First-principles data

At the vdW-DF2 level, NbPd4 (I4/m) shows a V/N of 17.0 Å^3/atom.
At the GGA-PBEsol level, CsRbCdZrO4 (I-4) shows a hole conductivity effective mass (directional harmonic mean) of 5.917 m0, a G_Hill of 9.97 GPa, a Young's modulus E in the Hill approximation of 27.73 GPa, a C11 of 76.48 GPa, a C12 of 33.68 GPa and a C13 of 41.75 GPa.
According to LDA, KNaLiSb (R3m) has a calculated direct gap Eg,dir of 0.331 eV.
At the r²SCAN level, Sc3Pd2Mg3Si (P-62m) shows a heat of formation of -0.54 eV per atom.
According to PET-OMat-S (machine-learned potential), CuCrO2 (Cmcm) (remark: doubtful) has a V/N of 11.5 Å^3/atom. Measurements on CuCrO2 (R-3m) find a volume of 10.91 Å³/atom (diffraction).
At the r²SCAN level, TaNb3Mo3Al (R3) shows a V/N of 16.8 Å^3/atom.
According to TASK, Nb4N5 (I4/m) (+0.8% equibiaxial strain in (001)) has an electronic density of states near the Fermi level (within about 0.2 eV) of 0.204 states/eV per atom.
At the HSE level, YNi2Al3 (P6/mmm) shows a heat of formation of -0.70 eV per atom.
At the HISS level, W3MoS3Se5 (P3m1) shows a calculated direct gap Eg,dir of 1.286 eV.
According to HSE, BiAlO3 (Amm2) has a calculated band-gap energy of 3.54 eV.
According to r2SCAN+D3(BJ), WV2S5Te (Cm) (on the lattice of WMo2S5Te) has an electronic density of states near the Fermi level (within about 0.2 eV) of 0.326 states/eV per atom, a near-EF spin polarization of -31.26 % and a maximum spin magnetic moment on a single atom of 0.878 μ_B.
At the r²SCAN level, LaMg6Al2 (P4/mmm) shows a V/N of 23.4 Å^3/atom.
At the HSE level, TlBiSe2 (R3m) shows a calculated band-gap energy of 0.85 eV.
According to HSE, CdPb2HgS3Se (Pm) has a calculated band-gap energy of 2.06 eV.
At the TM level, WRu5 (P-62m) shows a V/N of 13.9 Å^3/atom.
According to r²SCAN, CoAl3 (Cmcm) has a compression modulus of 136 GPa.
At the r²SCAN level, Pb3O4 (Pbam) (+1.5% equibiaxial strain in (100)) shows a longest center-to-vertex distance in the O coordination polyhedron of 2.552 Å and an out-of-plane strain normal to (100) of -0.736 %.
At the r²SCAN level, Ag2HgSiS4 (I-42m) (remark: doubtful) shows a κl,avg (300 K) of 0.462 W/(m·K), a lattice thermal conductivity perpendicular to the c axis at 300 K of 0.493 W/(m·K) and a lattice thermal conductivity (κxx + κyy + κzz)/3 at 300 K with one isotope per element of 0.462 W/(m·K).
At the MS-PBEl level, Zr2NbTaN4 (Pmm2) shows a V/N of 11.3 Å^3/atom.
At the GGA-PBEsol level, ferroelectric orthorhombic HfO2 (+1% equibiaxial strain in (100)) shows a strain energy of 2.991 meV/atom and a ⟨σ∥⟩ (tension positive) of 4.344 GPa.
At the r²SCAN level, Cs2Y2MgZnSe6 (Amm2) shows an εs of 10.6.
At the rev-vdW-DF2 level, TaW3 (Immm) shows a heat of formation of -0.09 eV per atom.
At the HSE level, AgBF4 (Cmcm) shows a crystallographic density Dx of 3.754 g/cc, a mean NN distance of 1.590 Å, an a of 7.170 Å, a b-axis lattice constant of 6.548 Å, a c-axis lattice parameter of 7.336 Å and a mean Ag-site bond distance (CN = 8) of 2.634 Å.
According to LDA, Ta5W (P-3m1) (at 4 GPa) has an electronic density of states near the Fermi level (within about 0.2 eV) of 1.037 states/eV per atom.
According to RPA@r2SCAN, ZrNiCuAl (F-43m) has a heat of formation of -0.49 eV per atom.
According to GGA-PBEsol, Ta10MoW (C2/m) (+1.5% biaxial (001) strain at constant perpendicular cell length) has a lowest optical phonon frequency at Γ (imaginary shown as negative) of 64.29 cm-1.
According to GGA-PBEsol, Zr4CN3 (R-3m) (sheared by +1.5% between the [0001] and [1-100] axes) has a calculated band-gap energy of 0.00 eV.
According to HSE, anti-CdI2-type Ti2O (P-3m1) (-1% uniaxial strain parallel to [1-100]) has a V/N of 11.9 Å^3/atom.
At the PET-MAD-S 1.6 (machine-learned potential) level, Ca3HgF8 (Pm-3m) shows a compression modulus of 88 GPa.
At the GGA-PBEsol level, Ag2MnInO4 (C2/m) shows an electronic density of states near the Fermi level (within about 0.4 eV) of 0.156 states/eV per atom, a maximum zone-centre phonon frequency ω_max of the modelled cell of 617.9 cm-1 and a maximum spin magnetic moment on a single atom of 3.222 μ_B.
According to r²SCAN, InGa3AsN3 (Pm) has a crystallographic density Dx of 6.185 g/cc, a mean NN distance of 2.029 Å, an a of 5.737 Å, a b-axis lattice constant of 3.443 Å, a c-axis lattice parameter of 5.994 Å and an interaxial angle β in the conventional cell of 90.25 deg.
At the r²SCAN level, InAlBSb3 (Cm) shows a V/N of 27.0 Å^3/atom.